DFT results

Crystal	Symmetry	Case	Functional	Result	experimental value
In4PO4I	C2/m	+2% uniaxial strain along [100]	GGA-PBEsol	electronic DOS in a window of about ±0.2 eV centered on the Fermi energy 0.337 states/eV per atom; E_strain 1.468 meV atom⁻¹; applied uniaxial stress (σ > 0 for tension) 1.236 GPa	-
Ti3Sn	Pm-3m	+1.5% uniaxial strain along [001], other dimensions held	SCAN	electronic DOS in a window of about ±0.2 eV centered on the Fermi energy 1.222 states/eV per atom; average electron speed at the Fermi level 1.896 10⁵ m/s	-
hexagonal ThZn2	P6/mmm, hexagonal	in the ThNi2 lattice	r²SCAN+rVV10	electronic DOS in a window of about ±0.2 eV centered on the Fermi energy 0.951 states/eV per atom	-
Ca2PtZn	Amm2	-0.8% uniaxial strain along [010]	GGA-PBE	electronic DOS in a window of about ±0.2 eV centered on the Fermi energy 0.568 states/eV per atom; average electron speed at the Fermi level 4.817 10⁵ m/s; E_strain 0.259 meV atom⁻¹; applied uniaxial stress (σ > 0 for tension) -0.254 GPa	-
orthorhombic TiPdSi2	Pmc2_1, orthorhombic	uniaxial strain ∥ [001]: -3.6%, transverse dimensions constant	r²SCAN	electronic DOS in a window of about ±0.2 eV centered on the Fermi energy 0.352 states/eV per atom; E_strain 10.11 meV atom⁻¹; applied uniaxial stress (σ > 0 for tension) -6.520 GPa	-
orthorhombic MoRu3	Imm2, orthorhombic	uniaxial strain ∥ [001]: +1.5%, transverse dimensions constant	GGA-PBEsol	electronic DOS in a window of about ±0.2 eV centered on the Fermi energy 0.857 states/eV per atom; average electron speed at the Fermi level 4.875 10⁵ m/s; E_strain 5.061 meV atom⁻¹; applied uniaxial stress (σ > 0 for tension) 7.933 GPa	-
rhombohedral FePd	R-3m, rhombohedral	-	GGA-PBE	electronic DOS in a window of about ±0.2 eV centered on the Fermi energy 0.920 states/eV per atom; average electron speed at the Fermi level 3.680 10⁵ m/s; spin polarization near EF -69.94 %; largest single-site spin moment (m_max) 2.932 μB	FePd (CuAu type, P4/mmm): ordered moment 2.9 μB (for Fe, ordered state)
trigonal RuCoNiSi6	P3m1, trigonal	-	vdW-DF-cx	electronic DOS in a window of about ±0.2 eV centered on the Fermi energy 0.369 states/eV per atom	-
hexagonal ZnSnN2	P-6m2, hexagonal	in the ZnGeN2 lattice	LDA	electronic DOS in a window of about ±0.2 eV centered on the Fermi energy 0.201 states/eV per atom	-
hexagonal MgTlGe	P6_3mc, hexagonal	-	PW91	electronic DOS in a window of about ±0.2 eV centered on the Fermi energy 0.464 states/eV per atom	-
Ta3NbC4	C2/m	+1% biaxial strain in the (001) plane	GGA-PBEsol	electronic DOS in a window of about ±0.2 eV centered on the Fermi energy 0.339 states/eV per atom; E_strain 4.815 meV atom⁻¹; average in-plane normal stress (+ tensile, − compressive) 6.974 GPa	-
orthorhombic Pd4Co2Si3	Amm2, orthorhombic	-	GGA-PBEsol	electronic DOS in a window of about ±0.2 eV centered on the Fermi energy 0.601 states/eV per atom; spin polarization near EF -18.98 %; largest single-site spin moment (m_max) 0.353 μB	-
hexagonal ZrVN2	P-6m2, hexagonal	-	GGA-PBE	electronic DOS in a window of about ±0.2 eV centered on the Fermi energy 0.515 states/eV per atom; average electron speed at the Fermi level 2.951 10⁵ m/s	-
hexagonal TiAs	P6_3/mmc, hexagonal	-1.5% axial strain in the [1-100] direction	r²SCAN+rVV10	electronic DOS in a window of about ±0.2 eV centered on the Fermi energy 0.459 states/eV per atom	-
trigonal Cr3Ta3C4	P-3m1, trigonal	pressurized to 5 GPa	r²SCAN+rVV10	electronic DOS in a window of about ±0.2 eV centered on the Fermi energy 0.394 states/eV per atom; spin polarization near EF 16.90 %; largest single-site spin moment (m_max) 2.151 μB	-
TaNi2	I4/mmm	at 6 GPa	GGA-PBE	electronic DOS in a window of about ±0.2 eV centered on the Fermi energy 0.440 states/eV per atom; average electron speed at the Fermi level 4.177 10⁵ m/s; free-carrier plasma energy averaged over all directions 4.208 eV; Drude plasma frequency for light polarized in the basal plane 4.357 eV; free-carrier plasma energy in the c direction 3.893 eV; product of resistivity and electron mean free path, averaged over directions 13.09 10⁻¹⁶ Ω m²	-
monoclinic HfWTi2Si4	Pm, monoclinic	uniaxial strain ∥ [010]: +2%, transverse dimensions constant	GGA-PBEsol	electronic DOS in a window of about ±0.2 eV centered on the Fermi energy 0.635 states/eV per atom; E_strain 4.382 meV atom⁻¹; applied uniaxial stress (σ > 0 for tension) 4.562 GPa	-
hexagonal Ag3Ni2In	P-6m2, hexagonal	(0001)-plane biaxial strain: +2%	r²SCAN	electronic DOS in a window of about ±0.2 eV centered on the Fermi energy 0.583 states/eV per atom; average in-plane normal stress (+ tensile, − compressive) 2.703 GPa	-
TaP	P-6m2	at 2.5 GPa	GGA-PBE	electronic DOS in a window of about ±0.2 eV centered on the Fermi energy 0.149 states/eV per atom	-
rhombohedral Hf2TiNbN4	R3m, rhombohedral	(0001)-plane biaxial strain: +1%	GGA-PBEsol	electronic DOS in a window of about ±0.2 eV centered on the Fermi energy 0.392 states/eV per atom; average in-plane normal stress (+ tensile, − compressive) 4.434 GPa	-
FeAs	P63/mmc	-	GGA-PBEsol	electronic DOS in a window of about ±0.2 eV centered on the Fermi energy 0.899 states/eV per atom; average electron speed at the Fermi level 3.246 10⁵ m/s; spin polarization near EF -35.48 %; largest single-site spin moment (m_max) 1.009 μB	FeAs (orthorhombic MnP-type, Pnma): ordered moment 0.5 μB (powder, for Fe, 12 K, neutron diffraction)
SrAl2Ge2	P-3m1	on the lattice of CaAl2Ge2	LAK	electronic DOS in a window of about ±0.2 eV centered on the Fermi energy 0.054 states/eV per atom	-
orthorhombic PtAgCuAl	Pmmm, orthorhombic	(001)-plane biaxial strain: -1%	GGA-PBE	electronic DOS in a window of about ±0.2 eV centered on the Fermi energy 0.370 states/eV per atom; average electron speed at the Fermi level 7.078 10⁵ m/s; E_strain 2.079 meV atom⁻¹; average in-plane normal stress (+ tensile, − compressive) -2.360 GPa	-
PdCoGe4	R-3m	at 10 GPa	LAK	electronic DOS in a window of about ±0.2 eV centered on the Fermi energy 0.236 states/eV per atom	-